Calculated properties

[DFT (r2SCAN)] enargite Cu3AsS4, biaxially strained by +1.5% in the (001) plane: theoretical band gap Eg = 0.0 eV [measured: unstrained Cu3AsS4 (Pmn21): band gap 1.24 eV]
[MACE-MPA-0+D3(BJ) (machine-learned potential)] monoclinic ordered Sn0.5Si0.5O2 [C2/c] (remark: without LO-TO splitting): top zone-centre optical mode = 1129 cm^-1
[DFT-PBE] orthorhombic WTa3O8 [Cmmm], biaxially strained by +1% in the (001) plane: cell volume per atom = 12 A^3/atom
[DFT-PBEsol] KCd4As3 [R-3m]: heat of formation = -0.2 eV/atom
[DFT-PBEsol] monoclinic Ge2HfN4 [Pm], biaxially strained by +4.5% in the (010) plane: first-shell N bond distance (max.) = 2.159 Å, strain component in the direction normal to (010) = -2.043 %
[DFT (LDA)] tetragonal KTi2CP [P4mm]: heat of formation = -0.4 eV/atom
[SevenNet-0 (machine-learned potential)] trigonal Zr3CN2 [P-3m1]: frequency of the lowest Γ-point optical mode (negative values denote imaginary frequencies) = 111.4 cm^-1
[DFT-PBEsol] HfSiO [P4/nmm]: cell volume per atom = 13 A^3/atom
[DFT (LDA)] rhombohedral CaAu2ZrSn2 [R3m] (remark: doubtful: the gap is so narrow that the bands may be crossed or inverted): theoretical minimum direct band gap = 0.817 eV
[PET-OMAD-S (machine-learned potential)] rhombohedral AuAgIn6 [R-3m]: heat of formation = 0.0 eV/atom
[DFT-PBE] hexagonal cobalt monoaluminide (CoAl) [P63/mmc], opposite spins on successive (0001) layers: electronic DOS in a window of about ±0.4 eV centered on the Fermi energy = 0.824 states/eV per atom, largest local spin magnetic moment μ_spin = 0.670 μB
[DFT-PBEsol] orthorhombic Li2CuP [Cmcm]: crystal density = 3.160 g/cm3, average distance from each atom to its closest neighbor = 2.393 Å, unit-cell edge length a = 7.432 Å, b lattice parameter = 6.361 Å, length of lattice vector c = 4.820 Å, average Li-site bond length (13 nearest neighbors) = 2.830 Å
[DFT-PBE] cubic perovskite AlBiO3: CBM effective mass = 0.20 m₀
[DFT-PBEsol] tetragonal ordered PbHf0.5Ti0.5O3 [P4/mmm]: frequency of the lowest Γ-point optical mode (negative values denote imaginary frequencies) = -193.9 cm^-1
[HSE06@PBE] rhombohedral ordered MgSe0.5Te0.5 [R3m]: theoretical band gap Eg = 2.5 eV
[DFT-PBEsol] tetragonal PtNiSi2 [P4mm]: electronic DOS in a window of about ±0.2 eV centered on the Fermi energy = 0.258 states/eV per atom, mean Fermi velocity ⟨vF⟩ = 5.492 10⁵ m/s
[SevenNet-l3i5 (machine-learned potential)] anatase-type zirconium oxide: cell volume per atom = 15 A^3/atom [measured: ZrO2 (P21/c): volume 11.88 Å³/atom (diffraction)]
[optB88-vdW] tetragonal ordered Sn0.5Ge0.5O2 [P-421m]: reciprocal of the direction-averaged inverse hole effective mass = 1.548 m₀
[PET-OMAD-S+D3(BJ) (machine-learned potential)] orthorhombic GaAl6PAs6 [Imm2] (remark: without LO-TO splitting): top zone-centre optical mode = 441 cm^-1
[DFT-PBEsol] Si2As2O [Cmc21], -1.5% biaxial strain in the (100) plane: CBM effective mass = 0.36 m₀
[DFT (LDA)] orthorhombic MnNi [Amm2], uniaxial [010] strain of +1%: theoretical band gap Eg = 0.0 eV [measured: unstrained MnNi (L1_0, P4/mmm): band gap 0 eV (a metal, no gap)]
[RPBE] cubic WAl2 [Fm-3m], with the lattice vectors of TaAl2: mean Fermi velocity ⟨vF⟩ = 3.465 10⁵ m/s
[HSE06@PBE] trigonal LiSbTe2 [P-3m1]: theoretical band gap Eg = 1.0 eV
[SevenNet-l3i5 (machine-learned potential)] monoclinic Pb5GeS4Se2 [C2/m]: K0 = 52 GPa